Calculated properties

[vdW-DF-cx] FeGa₂S₄, substitutional Sb on the Fe site in a sheet, 1 of 4 replaced: WF = 4.2 eV
[vdW-DF-C09] NiAl, (110) film, about 14 Å thick, with Fe for the outermost Al: WF = 4.5 eV
[rSCAN] AgIn [P3m1, #156], (112̄0)-oriented surface, thickness t = 6.2 Å (remark: doubtful): WF = 4.4 eV
[DFT-r2SCAN] Cr [Im-3m], (111) surface, 7.3 Å film: WF = 4.2 eV [observed: Cr (Im-3m): work function = 4.5 eV]
[RPBE] Cd₂SbPS₆, neutral Sb on the Cd site in a sheet, 30-site supercell (remark: doubtful): WF = 4.6 eV
[optB88-vdW] NbSe₂ [P6₃/mmc, #194], 2D slab, 1 layer thick: WF = 5.7 eV [observed: NbSe2 (P63/mmc): work function = 5.9 eV]
[optB86b-vdW] AlZr [P6̄m2, #187], (112̄0)-oriented surface, thickness t = 6.1 Å: WF = 3.3 eV
[rev-vdW-DF2] brucite-type H₂CoO₂, 2D slab, 1 layer thick: WF = 2.2 eV
[r2SCAN+SOC] Au2InSb [P21/m], (100) surface, 11.2 Å film: WF = 4.6 eV
[DFT-PBE] Nb₄PBr [P4mm, #99], (110)-oriented surface, thickness t = 7.1 Å: WF = 4.3 eV
[DFT-r2SCAN] δ-AuSn [P63/mmc], (10-10) surface, 15.0 Å film: WF = 4.3 eV
[DFT-r2SCAN] Zr4CN3 [C2/m], (010) surface, 6.5 Å film: WF = 3.0 eV
[DFT-r2SCAN] Cu, slab model of the (111) surface, approximately 10 Å thick, with Pd on the outermost Cu sites: WF = 5.2 eV
[DFT-PBEsol] NiCu₂Al₃ [P3̄m1, #164], (101̄0)-oriented surface, thickness t = 14.3 Å: WF = 4.6 eV
[revPBE+D3(BJ)] Zn2PBr [R3m], sheet, 4 layers (remark: doubtful): WF = 4.1 eV
[DFT-PBE] Cr₂AsSb [P6̄m2, #187], (112̄0)-oriented surface, thickness t = 3.8 Å: WF = 5.0 eV